DFT results

Compound & Symmetry & Theory & Volume [Å³ per atom] & experiment \\
\hline
hcp copper & - & revPBE & 12.3 & Cu (Fm-3m): volume 11.81 Å³/atom (diffraction) \\
Hg$_2$TeO$_4$ & P2/c, #13 & rev-vdW-DF2 & 19.2 & - \\
iridium cobalt silicide IrCoSi$_2$ & P2$_1$, #4 & PET-OMat-S (machine-learned potential) & 12.3 & - \\
CoB & Pnma & DFT (PBEsol) & 7.6 & volume 7.86 Å³/atom (diffraction) \\
InGa3P2As2 & P1 & PET-MAD-S 1.6+D3(BJ) (machine-learned potential) & 22.5 & - \\
TiSnSSe$_3$ & Cm, #8 & PBE+D3(BJ) & 22.9 & - \\
B2 cobalt aluminide & Pm$\bar{3}$m, #221 & DFT (PBEsol) & 11.2 & - \\
Ag3O4 & P21/c & MACE-MPA-0 (machine-learned potential) & 13.7 & volume 12.84 Å³/atom (diffraction) \\
wurtzite indium antimonide & - & PET-MAD-S 1.6 (machine-learned potential) & 35.0 & InSb (F-43m): volume 33.85 Å³/atom (diffraction) \\
BPS4 & I-4 & DFT (PBEsol) & 18.5 & BPS4 (I222): volume 22.15 Å³/atom (diffraction) \\
cobalt nickel silicide CoNiSi$_2$ & Pmc2$_1$, #26 & PET-OMAD-S (machine-learned potential) & 11.6 & - \\
Pd$_2$As$_3$P & P1, #1 & PET-OMat-S (machine-learned potential) & 19.8 & - \\